[r2SCAN+D3(BJ)] Hf3TiS8 (P2/m): formation energy = -1.81 eV per atom
[DFT (PBEsol)] WMoSi4 (Cmme), neutral N interstitial, 36-atom cell, from the pure elements: formation energy = 2.66 eV
[HSE06@PBE] trigonal S1 Se1 W1 (P-3m1), atomically thin sheet, 1 layer (remark: doubtful): electron affinity = 2.90 eV
[MACE-MPA-0+D3(BJ) (machine-learned potential)] Cs2GeI6 (Fm-3m), (111) surface, 19.6 Å film: surface energy = 0.15 J/m²
[PET-OMat-S (machine-learned potential)] monoclinic C1 O6 Si2 (C2), neutral silicon vacancy defect (VSi), 36-atom cell, from the pure elements: formation energy = 14.19 eV
[DFT (PBEsol)] monoclinic Co1 Ge1 Pt1 Si1(0 0 1) surface (P21), 11.0 Å film: mean distance to the nearest neighbour = 2.359 Å, distance between the film's outermost nuclei = 9.060 Å, shortest distance between two atoms = 2.304 Å
[HSE06@PBE] α-cristobalite SiO2 (P41212), (001) surface, 7.1 Å film: ionization potential = 9.50 eV [observed: SiO2 (amorphous): ionisation energy = 9.4 eV]
[DFT (PBE)] C54-TiSi2 (remark: doubtful: it includes the strain energy of another functional's geometry): formation energy = -0.55 eV per atom [observed: formation enthalpy = -171 kJ/mol (solute-solvent drop calorimetry)]
[DFT-LDA] CuPt-ordered InGaSb2 (R3m), (11-20) surface, 6.7 Å film (remark: doubtful: it includes the strain energy of another functional's geometry): surface energy = 0.57 J/m²
[HSE06 hybrid DFT] orthorhombic Se2 Sn3 Te1(1 0 0) surface (Immm), 4.4 Å film: electron affinity = 3.46 eV
[HSE06+D3(BJ)] GeSi2N4 (P21/m), neutral N vacancy (site 4 of 4), 28-atom cell: calculated widest gap near the Fermi level = 1.903 eV, calculated gap between filled and empty levels = 0.000 eV
[r2SCAN meta-GGA] rhombohedral Li5 Sn2(0001) surface (R-3m), 13.2 Å film: density of states within about 0.2 eV of the Fermi level = 0.485 states/eV per atom
[r2SCAN+D3(BJ)] orthorhombic Ge2 Si2 W1 Zr1(0 1 0) surface (Amm2), 9.5 Å film (remark: doubtful): density of states within about 0.2 eV of the Fermi level = 0.532 states/eV per atom
[DFT (PBEsol)] millerite (NiS) (R3m): calculated band gap = 0.00 eV [observed: NiS (hexagonal NiAs-type, low-temperature phase, P63/mmc): band gap = 0.15 eV (single crystal, optical reflectivity)]
[SevenNet-0 (machine-learned potential)] rhombohedral La2 N1 P1 (R-3m), substitutional carbon on the nitrogen site (CN), under +1% of biaxial strain in the (0001) plane ({111} on the underlying cubic axes), 1 in 7: substitution energy = 2.94 eV
[PW91] trigonal C4 Nb1 Si2 Ta1 (P3m1), substitutional gallium on the silicon site (GaSi) (site 1 of 2), 1 in 8 (remark: doubtful: it includes the strain energy of another functional's geometry): substitution energy = 0.66 eV